DFT results

Within r2SCAN meta-GGA, Ca₂AgGaTe₄ in #121 is found to have a density of 4.269 g/cm³, a mean distance to the nearest neighbour of 2.775 Å, a lattice constant a of 6.637 Å, a lattice constant c of 13.56 Å and a mean distance from the Ca site to its 4 nearest neighbours of 3.046 Å.
RbCdYCl₆ in #149 was studied in HSE06 hybrid DFT, where its density equals 2.746 g/cm³, its mean distance to the nearest neighbour equals 2.727 Å, its lattice constant a equals 6.921 Å, its lattice constant c equals 7.282 Å and its mean distance from Cl to its 2 nearest neighbours equals 2.650 Å.
V₂WTi₂ in #166 was studied in r2SCAN meta-GGA, where its density equals 8.432 g/cm³, its mean distance to the nearest neighbour equals 2.577 Å, its lattice constant a equals 4.445 Å, its lattice constant c equals 13.17 Å and its mean distance from the Ti site to its 8 nearest neighbours equals 2.712 Å.
Mg3Sn2Te5 in C2/m was studied in r2SCAN meta-GGA, where its density equals 5.435 g/cm³, its mean distance to the nearest neighbour equals 2.993 Å, its lattice constant a equals 13.64 Å, its lattice constant b equals 6.197 Å, its lattice constant c equals 9.659 Å and its β of the conventional cell equals 134.8 °.
ZrCu₂Ga in #194 was studied in r2SCAN meta-GGA, where its density equals 7.909 g/cm³, its mean distance to the nearest neighbour equals 2.566 Å, its lattice constant a equals 4.165 Å, its lattice constant c equals 8.051 Å and its mean distance from the Ga site to its 6 nearest neighbours equals 2.513 Å.
Within r2SCAN meta-GGA, Ti₆As in #162 is found to have a density of 4.635 g/cm³, a mean distance to the nearest neighbour of 2.451 Å, a lattice constant a of 5.274 Å, a lattice constant c of 5.386 Å and a mean distance from the As site to its 6 nearest neighbours of 2.451 Å.
WRu in Cmmm was studied in r2SCAN meta-GGA, where its density equals 16.01 g/cm³, its mean distance to the nearest neighbour equals 2.618 Å, its lattice constant a equals 6.063 Å, its lattice constant b equals 6.765 Å, its lattice constant c equals 2.882 Å and its mean distance from the W site to its 14 nearest neighbours equals 2.883 Å.
Within r2SCAN+D3(BJ), Hf₂SnS₄Se₂ in #8 is found to have a density of 5.915 g/cm³, a mean distance to the nearest neighbour of 2.567 Å, a lattice constant a of 19.20 Å, a lattice constant b of 3.684 Å, a lattice constant c of 6.047 Å and a β of the conventional cell of 90.90 °.
AlInS₂Se in #9 was studied in r2SCAN meta-GGA, where its density equals 3.410 g/cm³, its mean distance to the nearest neighbour equals 2.336 Å, its lattice constant a equals 10.20 Å, its lattice constant b equals 10.01 Å, its lattice constant c equals 7.165 Å and its β of the conventional cell equals 130.7 °.
211 MAX phase Ta₂AlC was studied in r2SCAN meta-GGA, where its density equals 11.67 g/cm³, its mean distance to the nearest neighbour equals 2.344 Å, its lattice constant a equals 3.074 Å, its lattice constant c equals 13.93 Å and its mean distance from the Ta site to its 3 nearest neighbours equals 2.176 Å. Experimentally, it has a density of 11.82 g/cm³ (theoretical density from lattice parameters) and a = 3.075, c = 13.83 Å.
In₃AlP₂Sb₂ in #156 was studied in DFT (PBEsol), where its density equals 4.939 g/cm³, its mean distance to the nearest neighbour equals 2.555 Å, its lattice constant a equals 4.304 Å, its lattice constant c equals 14.19 Å and its mean distance from the In site to its 4 nearest neighbours equals 2.668 Å.
SrCa₂PbTeSe₃ in #6 was studied in r2SCAN meta-GGA, where its density equals 5.148 g/cm³, its mean distance to the nearest neighbour equals 3.038 Å, its lattice constant a equals 7.578 Å, its lattice constant b equals 4.374 Å, its lattice constant c equals 7.623 Å and its β of the conventional cell equals 109.3 °.